Relaxed structures from a DFT study of K on Al's site in Al2O3 (R-3c)

They can include metastable forms and reference structures, such as a clean host or a free molecule. Learned potentials proposed many of the starting structures, and made any amorphous part.

A periodic cell (Al75KO114, charge -2), relaxed in r2SCAN:
190
Lattice="7.1392 9.6176 4.3319 11.8987 -1.3739 -4.3319 -4.7595 10.9915 -4.3319" pbc="T T T"
O 8.091 7.713 -7.613
O 5.014 9.745 -7.613
O 8.312 11.394 -7.613
K 7.139 9.617 -7.238
Al 7.154 6.893 -6.235
Al 4.772 10.966 -6.235
Al 9.491 10.992 -6.235
O 8.801 4.21 -5.401
O 6.211 5.483 -5.414
O 10.986 5.488 -5.422
O 8.812 6.724 -5.386
O 4.017 6.753 -5.411
O 1.639 8.35 -5.422
O 11.18 8.346 -5.411
O 3.797 9.615 -5.386
O 1.625 10.881 -5.401
O 11.183 10.881 -5.414
O 4.023 12.488 -5.414
O 8.808 12.513 -5.386
O 6.219 13.753 -5.412
O 10.99 13.76 -5.401
O 8.791 15.014 -5.422
O 6.397 8.243 -5.296
O 8.7 9.661 -5.296
O 6.32 10.947 -5.296
Al 7.144 4.132 -4.579
Al 11.905 4.144 -4.575
Al 0.016 8.227 -4.575
Al 4.767 8.239 -4.563
Al 9.519 8.252 -4.563
Al 2.386 12.356 -4.579
Al 7.131 12.361 -4.563
Al 11.887 12.364 -4.579
Al 9.496 16.481 -4.575
Al 7.139 9.617 -4.237
Al 11.904 1.435 -4.09
Al 4.763 5.499 -4.096
Al 9.52 5.497 -4.095
Al -2.329 9.581 -4.091
Al 2.381 9.615 -4.095
Al 11.894 9.619 -4.096
Al 4.76 13.734 -4.096
Al 9.516 13.739 -4.095
Al 11.842 17.835 -4.091
O 7.861 2.881 -3.254
O 12.634 2.936 -3.263
O 5.681 4.122 -3.253
O 3.109 5.386 -3.256
O 12.628 5.413 -3.258
O 0.753 6.966 -3.258
O -1.394 8.199 -3.263
O 12.818 8.243 -3.256
O 12.627 11.102 -3.253
O 0.944 12.36 -3.254
O 3.109 13.627 -3.253
O 12.612 13.611 -3.254
O 5.49 15.223 -3.256
O 8.036 16.473 -3.258
O 10.178 17.716 -3.263
O 7.917 0.104 -3.226
O 10.247 1.261 -3.246
O 10.436 4.127 -3.249
O 7.865 5.393 -3.246
O 5.462 6.951 -3.201
O 10.253 6.976 -3.244
O 3.295 8.241 -3.244
O 8.074 8.249 -3.232
O 0.735 9.507 -3.249
O 5.487 9.492 -3.232
O 10.286 9.498 -3.201
O -1.652 11.103 -3.246
O 3.117 11.101 -3.246
O 7.857 11.111 -3.232
O 5.669 12.402 -3.201
O 10.435 12.358 -3.246
O 7.869 13.635 -3.244
O -1.489 13.7 -3.226
O 14.989 15.048 -3.226
O 10.246 15.218 -3.249
O 12.821 16.487 -3.246
Al 9.516 2.738 -2.407
Al 14.293 2.731 -2.421
Al 4.751 2.76 -2.409
Al -2.402 6.865 -2.421
Al 2.388 6.874 -2.409
Al 7.138 6.89 -2.418
Al 11.89 6.874 -2.409
Al -0.008 10.998 -2.407
Al 4.777 10.982 -2.418
Al 9.502 10.98 -2.418
Al 14.272 10.977 -2.409
Al 2.395 15.114 -2.409
Al 7.139 15.103 -2.409
Al 11.908 15.116 -2.407
Al 9.526 19.256 -2.421
Al 4.751 0.004 -1.926
Al 2.394 4.143 -1.949
Al 7.143 4.135 -1.934
Al 11.902 4.127 -1.934
Al 0.003 8.237 -1.933
Al 4.768 8.248 -1.931
Al 9.51 8.249 -1.931
Al 14.252 8.245 -1.949
Al 2.389 12.355 -1.934
Al 7.138 12.355 -1.931
Al 11.885 12.362 -1.934
Al 16.658 12.356 -1.926
Al 0.008 16.491 -1.926
Al 4.771 16.464 -1.949
Al 9.512 16.487 -1.933
O 1.479 2.787 -1.158
O 15.884 8.131 -1.158
O 4.054 17.934 -1.158
O 4.042 1.5 -1.089
O 6.228 2.752 -1.088
O -0.725 4.019 -1.084
O 4.049 4.032 -1.105
O 8.789 4.015 -1.088
O 1.659 5.618 -1.092
O 6.417 5.613 -1.078
O 11.167 5.606 -1.093
O 15.919 5.606 -1.084
O 3.838 6.876 -1.077
O 8.599 6.873 -1.078
O 13.342 6.871 -1.092
O 1.651 8.134 -1.093
O 6.412 8.133 -1.067
O 11.163 8.129 -1.077
O 4.033 9.725 -1.078
O 8.788 9.73 -1.067
O 13.521 9.734 -1.105
O 1.462 10.989 -1.088
O 6.217 10.989 -1.067
O 10.968 10.994 -1.078
O 15.717 10.993 -1.089
O 4.032 12.245 -1.078
O 8.786 12.253 -1.078
O 13.539 12.261 -1.088
O 1.649 13.838 -1.088
O 6.416 13.846 -1.077
O 11.166 13.848 -1.088
O 3.847 15.085 -1.105
O 8.598 15.111 -1.093
O 1.658 16.358 -1.089
O 6.416 16.362 -1.092
O 6.223 19.226 -1.084
Al 9.521 5.497 -0.252
Al 2.38 9.615 -0.252
Al 9.517 13.74 -0.252
Al 2.412 1.451 -0.225
Al 4.765 5.508 -0.242
Al 7.139 9.617 -0.231
Al 11.885 9.616 -0.242
Al 16.574 9.607 -0.225
Al 4.767 13.728 -0.242
Al 2.43 17.794 -0.225
Al 4.818 2.769 0.238
Al 2.381 6.871 0.235
Al 7.143 6.871 0.241
Al 11.896 6.87 0.235
Al 4.759 10.987 0.241
Al 9.515 10.993 0.241
Al 14.23 11.032 0.238
Al 2.369 15.051 0.237
Al 7.139 15.111 0.235
O 5.524 4.261 1.072
O 3.313 5.506 1.082
O 8.067 5.487 1.065
O 5.494 6.775 1.096
O 10.256 6.753 1.064
O 3.1 8.35 1.064
O 7.865 8.357 1.094
O 12.613 8.359 1.081
O 5.685 9.619 1.095
O 10.423 9.614 1.097
O 3.098 10.878 1.065
O 7.867 10.876 1.095
O 12.585 10.897 1.072
O 5.5 12.463 1.096
O 10.251 12.486 1.065
O 3.308 13.693 1.072
O 8.06 13.749 1.064
O 5.492 14.987 1.081
Al 9.512 8.223 1.931
Al 4.745 8.259 1.931
Al 7.16 12.37 1.932
Al 7.139 9.617 2.434
O 6.227 8.25 3.304
O 8.778 9.511 3.304
O 6.411 11.09 3.304

A periodic cell (Al31KO48, charge -1, net moment 1 μB), relaxed in HSE06:
80
Lattice="-4.7595 -8.2436 0 -9.5189 0 0 -4.7595 -2.7479 -8.6638" pbc="T T T"
Al -14.28 -8.245 -8.456
Al -11.781 -4.16 -8.48
Al -9.51 -8.194 -8.421
Al -7.201 -4.122 -8.421
O -13.455 -9.535 -7.557
O -8.374 -9.253 -7.604
O -11.157 -8.356 -7.57
O -15.817 -8.273 -7.565
O -8.765 -6.698 -7.591
O -10.936 -5.536 -7.592
O -6.188 -5.475 -7.573
O -13.315 -4.747 -7.613
O -8.849 -4.226 -7.594
O -11.194 -2.646 -7.576
O -6.819 -2.61 -7.613
O -13.502 -6.792 -7.546
K -4.7 -2.849 -7.269
Al -11.856 -6.89 -6.7
Al -7.129 -6.875 -6.742
Al -9.525 -2.714 -6.735
Al -9.505 -5.481 -6.26
Al -16.692 -9.61 -6.229
Al -11.875 -9.649 -6.242
Al -14.303 -5.524 -6.153
O -15.015 -9.729 -5.392
O -12.623 -8.136 -5.394
O -7.854 -8.102 -5.381
O -15.199 -6.891 -5.378
O -10.428 -6.862 -5.407
O -12.616 -5.636 -5.372
O -7.86 -5.604 -5.415
O -10.247 -4.016 -5.409
O -8.092 -2.748 -5.384
O -10.319 -9.676 -5.323
O -5.501 -4.129 -5.301
O -12.717 -2.718 -5.309
Al -14.273 -8.262 -4.564
Al -9.524 -8.258 -4.58
Al -11.893 -4.114 -4.565
Al -7.135 -4.125 -4.568
Al -4.755 -2.749 -4.251
Al -11.9 -6.868 -4.073
Al -7.143 -6.878 -4.08
Al -9.518 -2.752 -4.093
O -8.805 -6.975 -3.257
O -11.155 -5.375 -3.257
O -8.598 -4.14 -3.258
O -3.823 -4.107 -3.251
O -6.404 -2.885 -3.258
O -4.052 -1.256 -3.259
O -11.006 -8.221 -3.198
O -6.21 -8.249 -3.226
O -13.55 -6.989 -3.224
O -6.421 -5.426 -3.192
O -11.128 -2.847 -3.188
O -8.793 -1.259 -3.232
Al -9.518 -5.501 -2.424
Al -4.736 -5.479 -2.411
Al -7.135 -1.413 -2.445
Al -2.416 -1.36 -2.425
Al -9.538 -8.244 -1.957
Al -11.903 -4.105 -1.96
Al -7.121 -4.144 -1.951
Al -14.278 -8.234 -1.913
O -7.861 -2.666 -1.155
O -7.905 -8.355 -1.15
O -10.259 -6.756 -1.097
O -12.802 -5.465 -1.149
O -8.07 -5.494 -1.084
O -10.245 -4.241 -1.101
O -5.476 -4.237 -1.082
O -3.096 -2.625 -1.08
O -5.674 -1.396 -1.1
O -12.653 -8.376 -0.997
O -5.476 -6.778 -1.022
O -10.422 -1.343 -1.014
Al -9.54 -2.786 -0.321
Al -7.193 -6.881 -0.227
Al -11.888 -6.802 -0.223
Al -4.737 -2.761 -0.241

A periodic cell (Al31KO48, charge -2), relaxed in HSE06 with forces of up to 0.23 eV/Å left:
80
Lattice="-4.7595 -8.2436 0 -9.5189 0 0 -4.7595 -2.7479 -8.6638" pbc="T T T"
Al -14.276 -8.247 -8.43
Al -9.51 -8.189 -8.426
Al -11.849 -4.157 -8.427
Al -7.188 -4.146 -8.425
O -13.467 -9.565 -7.563
O -8.368 -9.236 -7.614
O -11.158 -8.375 -7.571
O -15.822 -8.285 -7.563
O -13.537 -6.887 -7.563
O -8.761 -6.701 -7.593
O -10.935 -5.549 -7.594
O -6.2 -5.48 -7.571
O -13.325 -4.626 -7.613
O -8.85 -4.242 -7.592
O -11.188 -2.636 -7.571
O -6.851 -2.633 -7.614
K -4.756 -2.751 -7.221
Al -11.909 -6.89 -6.744
Al -7.112 -6.875 -6.744
Al -9.524 -2.728 -6.744
Al -9.516 -5.499 -6.264
Al -11.894 -9.652 -6.241
Al -16.683 -9.608 -6.242
Al -14.25 -5.483 -6.241
O -15.01 -9.729 -5.391
O -12.624 -8.143 -5.391
O -7.851 -8.104 -5.38
O -15.191 -6.871 -5.389
O -10.432 -6.874 -5.413
O -12.602 -5.639 -5.379
O -7.866 -5.605 -5.414
O -10.248 -4.018 -5.415
O -8.093 -2.757 -5.379
O -10.339 -9.668 -5.3
O -5.493 -4.129 -5.3
O -12.714 -2.702 -5.3
Al -9.525 -8.253 -4.573
Al -14.274 -8.247 -4.575
Al -11.895 -4.113 -4.573
Al -7.125 -4.131 -4.572
Al -4.756 -2.751 -4.246
Al -11.896 -6.871 -4.089
Al -7.138 -6.873 -4.089
Al -9.515 -2.75 -4.088
O -8.804 -6.973 -3.26
O -11.149 -5.376 -3.261
O -8.594 -4.144 -3.262
O -3.816 -4.108 -3.255
O -6.401 -2.884 -3.255
O -4.05 -1.256 -3.254
O -11.003 -8.217 -3.192
O -6.208 -8.245 -3.233
O -13.549 -6.987 -3.232
O -6.416 -5.427 -3.192
O -11.126 -2.849 -3.19
O -8.788 -1.259 -3.233
Al -9.515 -5.498 -2.408
Al -4.728 -5.481 -2.418
Al -7.134 -1.409 -2.418
Al -2.404 -1.361 -2.419
Al -9.542 -8.248 -1.95
Al -11.883 -4.101 -1.95
Al -7.122 -4.148 -1.952
Al -14.276 -8.248 -1.907
O -7.904 -8.361 -1.158
O -12.798 -5.465 -1.159
O -7.844 -2.674 -1.161
O -10.255 -6.754 -1.097
O -8.059 -5.512 -1.097
O -10.232 -4.231 -1.097
O -5.474 -4.24 -1.085
O -3.108 -2.628 -1.085
O -5.685 -1.386 -1.084
O -12.647 -8.356 -1.021
O -5.475 -6.784 -1.021
O -10.423 -1.359 -1.02
Al -7.202 -6.897 -0.227
Al -11.883 -6.802 -0.225
Al -9.459 -2.797 -0.226
Al -4.755 -2.751 -0.237

A periodic cell (Al31KO48, charge -1, net moment 1 μB), relaxed in HSE06:
80
Lattice="-4.7595 -8.2436 0 -9.5189 0 0 -4.7595 -2.7479 -8.6638" pbc="T T T"
Al -14.281 -8.255 -8.455
Al -9.551 -8.133 -8.482
Al -11.861 -4.184 -8.42
Al -7.183 -4.145 -8.42
O -13.482 -9.572 -7.572
O -8.27 -9.166 -7.617
O -11.149 -8.375 -7.576
O -13.574 -6.894 -7.558
O -8.773 -6.715 -7.593
O -10.948 -5.559 -7.593
O -6.216 -5.492 -7.572
O -13.358 -4.615 -7.613
O -8.851 -4.251 -7.593
O -11.201 -2.625 -7.575
O -6.832 -2.633 -7.602
O -15.923 -8.305 -7.546
K -4.693 -2.662 -7.263
Al -11.925 -6.902 -6.738
Al -7.139 -6.827 -6.702
Al -9.515 -2.745 -6.745
Al -9.536 -5.502 -6.259
Al -11.884 -9.661 -6.228
Al -14.261 -5.47 -6.24
Al -16.62 -9.635 -6.15
O -14.984 -9.727 -5.379
O -12.621 -8.15 -5.395
O -7.848 -8.118 -5.376
O -15.199 -6.876 -5.394
O -10.436 -6.876 -5.407
O -12.61 -5.646 -5.384
O -7.879 -5.61 -5.407
O -10.252 -4.015 -5.417
O -8.094 -2.76 -5.381
O -10.322 -9.665 -5.309
O -5.498 -4.11 -5.322
O -12.71 -2.711 -5.298
Al -9.526 -8.253 -4.566
Al -14.26 -8.239 -4.564
Al -11.894 -4.128 -4.57
Al -7.124 -4.13 -4.579
Al -4.758 -2.752 -4.248
Al -11.89 -6.876 -4.092
Al -7.137 -6.882 -4.073
Al -9.507 -2.756 -4.079
O -8.801 -6.982 -3.258
O -11.151 -5.384 -3.256
O -8.591 -4.147 -3.259
O -3.814 -4.112 -3.26
O -6.401 -2.889 -3.259
O -4.047 -1.264 -3.251
O -11.003 -8.223 -3.189
O -6.206 -8.249 -3.225
O -13.546 -6.993 -3.232
O -6.411 -5.429 -3.199
O -11.123 -2.855 -3.192
O -8.787 -1.26 -3.227
Al -9.509 -5.501 -2.425
Al -4.724 -5.481 -2.447
Al -7.131 -1.422 -2.426
Al -2.402 -1.373 -2.411
Al -9.529 -8.265 -1.959
Al -11.885 -4.104 -1.952
Al -7.127 -4.148 -1.957
Al -14.288 -8.257 -1.912
O -12.799 -5.482 -1.152
O -7.849 -2.679 -1.151
O -7.901 -8.367 -1.149
O -10.241 -6.762 -1.104
O -8.057 -5.517 -1.099
O -10.243 -4.253 -1.084
O -5.472 -4.225 -1.103
O -3.109 -2.636 -1.083
O -5.696 -1.38 -1.08
O -12.663 -8.368 -1.017
O -5.458 -6.781 -0.997
O -10.43 -1.365 -1.021
Al -11.854 -6.88 -0.327
Al -7.207 -6.904 -0.22
Al -9.477 -2.8 -0.228
Al -4.755 -2.733 -0.243

A periodic cell (Al31KO48, net moment 2 μB), relaxed in HSE06 with forces of up to 0.13 eV/Å left:
80
Lattice="-4.7595 -8.2436 0 -9.5189 0 0 -4.7595 -2.7479 -8.6638" pbc="T T T"
Al -14.27 -8.257 -8.491
Al -9.514 -8.125 -8.475
Al -7.219 -4.203 -8.478
Al -11.862 -4.184 -8.415
O -8.254 -9.193 -7.616
O -11.142 -8.381 -7.582
O -13.57 -6.922 -7.56
O -8.759 -6.713 -7.59
O -10.941 -5.556 -7.592
O -6.225 -5.474 -7.571
O -13.359 -4.608 -7.596
O -8.839 -4.25 -7.593
O -11.183 -2.637 -7.574
O -6.941 -2.578 -7.607
O -13.407 -9.645 -7.542
O -15.9 -8.311 -7.532
K -4.795 -2.666 -7.305
Al -11.92 -6.886 -6.741
Al -7.131 -6.826 -6.69
Al -9.543 -2.789 -6.702
Al -9.529 -5.516 -6.255
Al -16.63 -9.641 -6.15
Al -14.259 -5.459 -6.226
Al -11.897 -9.593 -6.143
O -14.983 -9.727 -5.385
O -12.636 -8.131 -5.379
O -7.848 -8.117 -5.375
O -15.195 -6.863 -5.392
O -10.439 -6.881 -5.41
O -12.609 -5.643 -5.383
O -7.879 -5.609 -5.401
O -10.247 -4.023 -5.411
O -8.082 -2.751 -5.375
O -10.32 -9.66 -5.314
O -5.511 -4.095 -5.333
O -12.728 -2.718 -5.323
Al -14.277 -8.229 -4.556
Al -9.521 -8.246 -4.562
Al -11.901 -4.122 -4.577
Al -7.125 -4.129 -4.571
Al -4.758 -2.75 -4.256
Al -11.892 -6.867 -4.086
Al -7.137 -6.875 -4.076
Al -9.501 -2.747 -4.068
O -8.796 -6.977 -3.252
O -11.152 -5.378 -3.256
O -8.589 -4.139 -3.258
O -3.813 -4.109 -3.266
O -6.397 -2.88 -3.256
O -4.047 -1.258 -3.255
O -11.003 -8.216 -3.185
O -6.204 -8.246 -3.223
O -13.548 -6.989 -3.226
O -6.409 -5.427 -3.193
O -11.122 -2.847 -3.196
O -8.786 -1.256 -3.218
Al -4.716 -5.471 -2.452
Al -9.512 -5.493 -2.449
Al -7.125 -1.415 -2.416
Al -2.407 -1.369 -2.438
Al -9.526 -8.264 -1.96
Al -11.883 -4.106 -1.959
Al -7.12 -4.126 -1.967
Al -14.276 -8.263 -1.921
O -7.884 -8.354 -1.144
O -10.223 -6.759 -1.083
O -12.792 -5.483 -1.147
O -8.061 -5.502 -1.103
O -10.24 -4.249 -1.085
O -5.471 -4.235 -1.099
O -7.848 -2.675 -1.142
O -3.125 -2.639 -1.099
O -5.691 -1.377 -1.077
O -12.663 -8.37 -1.01
O -5.442 -6.794 -0.986
O -10.436 -1.348 -0.987
Al -11.851 -6.896 -0.328
Al -7.146 -6.836 -0.32
Al -9.472 -2.799 -0.215
Al -4.773 -2.74 -0.244

A periodic cell (Al31KO48, charge +2, net moment 4 μB), relaxed in HSE06 with forces of up to 0.12 eV/Å left:
80
Lattice="-4.7595 -8.2436 0 -9.5189 0 0 -4.7595 -2.7479 -8.6638" pbc="T T T"
Al -14.272 -8.253 -8.499
Al -9.522 -8.127 -8.472
Al -11.775 -4.161 -8.48
Al -7.235 -4.188 -8.475
O -8.272 -9.211 -7.61
O -11.133 -8.385 -7.571
O -8.767 -6.708 -7.595
O -10.945 -5.54 -7.6
O -13.346 -4.707 -7.615
O -8.837 -4.24 -7.593
O -11.192 -2.643 -7.574
O -6.909 -2.576 -7.6
O -13.396 -9.617 -7.535
O -15.896 -8.305 -7.54
O -13.509 -6.818 -7.549
O -6.194 -5.451 -7.542
K -4.748 -2.75 -7.298
Al -11.833 -6.893 -6.709
Al -7.163 -6.841 -6.701
Al -9.547 -2.78 -6.706
Al -9.523 -5.494 -6.256
Al -14.255 -5.637 -6.222
Al -16.637 -9.648 -6.137
Al -11.903 -9.584 -6.148
O -14.987 -9.734 -5.384
O -12.637 -8.118 -5.39
O -7.861 -8.123 -5.381
O -15.209 -6.905 -5.393
O -10.435 -6.872 -5.412
O -12.621 -5.639 -5.389
O -7.878 -5.606 -5.404
O -10.248 -4.016 -5.408
O -8.082 -2.751 -5.38
O -10.315 -9.711 -5.322
O -12.758 -2.738 -5.326
O -5.51 -4.196 -5.249
Al -9.531 -8.244 -4.568
Al -11.899 -4.124 -4.579
Al -14.271 -8.253 -4.541
Al -7.243 -4.122 -4.521
Al -4.72 -2.688 -4.159
Al -11.898 -6.862 -4.07
Al -7.149 -6.893 -4.085
Al -9.535 -2.738 -4.067
O -8.795 -6.969 -3.255
O -11.166 -5.368 -3.256
O -6.39 -5.397 -3.252
O -3.842 -4.105 -3.276
O -6.403 -2.885 -3.268
O -10.998 -8.214 -3.197
O -6.204 -8.239 -3.222
O -13.549 -6.988 -3.225
O -8.607 -4.125 -3.236
O -11.14 -2.843 -3.188
O -8.794 -1.256 -3.222
O -4.039 -1.236 -3.246
Al -9.525 -5.501 -2.454
Al -7.126 -1.405 -2.451
Al -4.713 -5.479 -2.434
Al -2.403 -1.352 -2.434
Al -9.517 -8.248 -1.956
Al -11.897 -4.108 -1.961
Al -14.27 -8.241 -1.93
Al -7.115 -4.11 -1.941
O -7.881 -8.346 -1.135
O -10.223 -6.754 -1.084
O -12.799 -5.478 -1.144
O -8.055 -5.483 -1.096
O -10.247 -4.25 -1.079
O -5.473 -4.234 -1.101
O -7.856 -2.651 -1.144
O -3.109 -2.635 -1.092
O -5.673 -1.383 -1.103
O -12.667 -8.376 -0.987
O -5.442 -6.78 -0.999
O -10.434 -1.32 -0.984
Al -9.534 -2.771 -0.355
Al -11.852 -6.878 -0.329
Al -7.142 -6.834 -0.327
Al -4.754 -2.747 -0.252

A periodic cell (Al31KO48, charge +4, net moment 2 μB), relaxed in HSE06 with forces of up to 0.26 eV/Å left:
80
Lattice="-4.7595 -8.2436 0 -9.5189 0 0 -4.7595 -2.7479 -8.6638" pbc="T T T"
Al -7.311 -4.323 -8.589
Al -14.246 -8.177 -8.484
Al -9.588 -8.162 -8.381
Al -11.79 -4.144 -8.416
O -12.233 -10.288 -7.752
O -15.81 -8.276 -7.587
O -8.745 -6.745 -7.57
O -10.921 -5.507 -7.555
O -6.207 -5.41 -7.591
O -8.799 -4.26 -7.586
O -13.502 -9.666 -7.483
O -8.476 -9.486 -7.499
O -13.499 -6.735 -7.521
O -13.354 -4.582 -7.547
K -5.386 -2.906 -7.474
O -11.151 -2.612 -7.517
O -11.076 -8.287 -7.391
Al -11.833 -6.822 -6.668
Al -7.096 -6.774 -6.734
Al -9.536 -2.874 -6.634
O -3.662 -2.035 -6.36
Al -16.358 -9.364 -6.266
Al -9.478 -5.547 -6.232
Al -11.844 -9.471 -6.075
Al -14.24 -5.475 -6.091
O -7.78 -8.07 -5.411
O -15.161 -6.864 -5.381
O -7.832 -5.593 -5.403
O -10.229 -4.046 -5.378
O -8.014 -2.733 -5.398
O -14.935 -9.739 -5.337
O -10.259 -9.704 -5.267
O -12.636 -8.08 -5.339
O -10.397 -6.852 -5.316
O -12.564 -5.598 -5.345
O -5.441 -4.057 -5.261
Al -9.429 -8.232 -4.564
Al -7.131 -4.138 -4.558
Al -14.252 -8.214 -4.499
Al -11.734 -4.315 -4.398
Al -7.098 -6.859 -4.098
Al -11.864 -6.939 -4.021
Al -4.884 -2.801 -4.029
Al -9.452 -2.744 -4.037
O -3.978 -1.349 -3.372
O -3.776 -4.127 -3.275
O -11.149 -2.904 -3.291
O -10.963 -8.289 -3.185
O -6.186 -8.241 -3.222
O -13.517 -6.995 -3.179
O -8.74 -7.02 -3.217
O -6.408 -5.44 -3.151
O -8.586 -4.152 -3.241
O -6.446 -2.888 -3.194
O -8.77 -1.264 -3.192
O -11.153 -5.463 -3.141
Al -2.372 -1.42 -2.531
Al -9.486 -5.528 -2.434
Al -4.72 -5.5 -2.405
Al -7.141 -1.412 -2.361
Al -9.556 -8.297 -1.961
Al -14.23 -8.281 -1.921
Al -11.901 -4.183 -1.852
Al -7.13 -4.111 -1.928
O -7.893 -8.482 -1.226
O -10.177 -6.781 -1.063
O -8.069 -5.476 -1.061
O -5.489 -4.282 -1.071
O -10.23 -4.237 -1.081
O -7.859 -2.659 -1.083
O -3.167 -2.718 -1.138
O -5.666 -1.407 -1.071
O -12.637 -8.388 -0.959
O -5.434 -6.833 -0.99
O -12.823 -5.542 -1.005
O -10.47 -1.369 -1.039
Al -7.155 -6.926 -0.796
Al -11.8 -6.893 -0.277
Al -9.517 -2.768 -0.286
Al -4.803 -2.804 -0.231

A periodic cell (Al31KO48, charge +1, net moment 3 μB), relaxed in HSE06:
80
Lattice="-4.7595 -8.2436 0 -9.5189 0 0 -4.7595 -2.7479 -8.6638" pbc="T T T"
Al -14.274 -8.245 -8.484
Al -9.533 -8.132 -8.475
Al -11.788 -4.167 -8.476
Al -7.228 -4.195 -8.475
O -8.286 -9.218 -7.614
O -11.149 -8.373 -7.575
O -8.768 -6.717 -7.595
O -10.944 -5.539 -7.597
O -6.207 -5.476 -7.576
O -13.349 -4.699 -7.612
O -8.836 -4.243 -7.595
O -11.189 -2.644 -7.576
O -6.911 -2.576 -7.613
O -13.4 -9.615 -7.538
O -15.893 -8.318 -7.536
O -13.528 -6.802 -7.537
K -4.757 -2.746 -7.263
Al -11.861 -6.878 -6.701
Al -7.148 -6.841 -6.7
Al -9.536 -2.779 -6.7
Al -9.516 -5.5 -6.249
Al -16.622 -9.639 -6.142
Al -11.896 -9.586 -6.142
Al -14.306 -5.517 -6.143
O -14.977 -9.734 -5.385
O -12.638 -8.114 -5.386
O -7.851 -8.122 -5.383
O -15.21 -6.895 -5.385
O -10.436 -6.869 -5.408
O -12.618 -5.63 -5.382
O -7.869 -5.612 -5.409
O -10.242 -4.019 -5.41
O -8.077 -2.748 -5.382
O -10.315 -9.665 -5.324
O -5.508 -4.109 -5.325
O -12.723 -2.725 -5.325
Al -9.522 -8.248 -4.57
Al -11.893 -4.12 -4.571
Al -7.131 -4.13 -4.569
Al -14.275 -8.247 -4.547
Al -4.756 -2.751 -4.236
Al -11.898 -6.86 -4.07
Al -7.145 -6.881 -4.07
Al -9.504 -2.754 -4.069
O -8.8 -6.978 -3.253
O -11.156 -5.375 -3.254
O -8.59 -4.138 -3.253
O -3.817 -4.106 -3.26
O -6.399 -2.884 -3.26
O -4.051 -1.259 -3.261
O -11.006 -8.214 -3.189
O -6.204 -8.247 -3.223
O -13.551 -6.99 -3.222
O -6.418 -5.431 -3.189
O -11.121 -2.846 -3.188
O -8.789 -1.255 -3.222
Al -9.515 -5.498 -2.449
Al -4.726 -5.47 -2.449
Al -7.126 -1.416 -2.449
Al -2.415 -1.364 -2.449
Al -9.522 -8.257 -1.964
Al -11.901 -4.113 -1.964
Al -7.123 -4.125 -1.964
Al -14.275 -8.246 -1.924
O -7.885 -8.35 -1.142
O -10.223 -6.76 -1.083
O -12.798 -5.486 -1.141
O -8.069 -5.482 -1.083
O -10.252 -4.255 -1.084
O -5.477 -4.233 -1.098
O -7.863 -2.662 -1.142
O -3.113 -2.636 -1.097
O -5.678 -1.386 -1.098
O -12.665 -8.382 -0.988
O -5.444 -6.788 -0.988
O -10.436 -1.328 -0.987
Al -11.851 -6.881 -0.328
Al -7.151 -6.833 -0.327
Al -9.544 -2.783 -0.327
Al -4.756 -2.751 -0.253

A periodic cell (Al31KO48, charge +3, net moment 3 μB), relaxed in HSE06 with forces of up to 0.19 eV/Å left:
80
Lattice="-4.7595 -8.2436 0 -9.5189 0 0 -4.7595 -2.7479 -8.6638" pbc="T T T"
Al -14.283 -8.251 -8.507
Al -9.515 -8.127 -8.472
Al -11.778 -4.175 -8.474
Al -7.235 -4.202 -8.473
O -8.289 -9.223 -7.604
O -8.768 -6.709 -7.596
O -10.937 -5.546 -7.6
O -13.345 -4.723 -7.62
O -8.84 -4.238 -7.594
O -11.214 -2.65 -7.57
O -6.91 -2.577 -7.611
O -13.421 -9.619 -7.548
O -11.124 -8.405 -7.541
O -15.904 -8.318 -7.533
O -13.505 -6.827 -7.544
O -6.188 -5.454 -7.543
K -4.758 -2.775 -7.295
Al -11.825 -6.88 -6.705
Al -7.162 -6.834 -6.712
Al -9.576 -2.794 -6.713
Al -9.517 -5.494 -6.26
Al -12.032 -9.564 -6.235
Al -14.249 -5.64 -6.222
Al -16.633 -9.64 -6.149
O -14.989 -9.733 -5.389
O -12.642 -8.115 -5.393
O -7.864 -8.119 -5.384
O -15.211 -6.905 -5.395
O -10.427 -6.87 -5.406
O -12.613 -5.633 -5.387
O -7.872 -5.605 -5.407
O -10.249 -4.017 -5.411
O -8.083 -2.74 -5.396
O -10.384 -9.669 -5.252
O -12.802 -2.716 -5.32
O -5.501 -4.197 -5.23
Al -11.89 -4.118 -4.574
Al -14.28 -8.253 -4.536
Al -9.467 -8.148 -4.512
Al -7.249 -4.115 -4.539
Al -11.903 -6.853 -4.079
Al -7.123 -6.879 -4.087
Al -9.54 -2.732 -4.071
Al -4.673 -2.747 -4.065
O -11.159 -5.373 -3.258
O -6.369 -5.377 -3.267
O -3.819 -4.132 -3.251
O -6.38 -2.849 -3.299
O -10.981 -8.245 -3.249
O -6.201 -8.231 -3.22
O -13.541 -6.992 -3.227
O -8.774 -6.957 -3.236
O -8.593 -4.115 -3.246
O -11.143 -2.846 -3.196
O -8.792 -1.256 -3.229
O -4.04 -1.234 -3.249
Al -9.521 -5.487 -2.457
Al -4.704 -5.496 -2.415
Al -7.138 -1.404 -2.435
Al -2.392 -1.354 -2.435
Al -9.511 -8.257 -1.929
Al -14.269 -8.244 -1.935
Al -11.889 -4.112 -1.949
Al -7.115 -4.113 -1.943
O -7.851 -2.655 -1.152
O -7.876 -8.356 -1.135
O -10.23 -6.762 -1.095
O -12.793 -5.484 -1.136
O -8.051 -5.484 -1.099
O -10.242 -4.252 -1.079
O -5.478 -4.235 -1.101
O -3.108 -2.636 -1.096
O -5.676 -1.385 -1.103
O -12.66 -8.385 -1.004
O -5.441 -6.782 -1.003
O -10.436 -1.319 -0.99
Al -7.141 -6.845 -0.357
Al -9.533 -2.767 -0.362
Al -11.861 -6.886 -0.331
Al -4.751 -2.75 -0.253
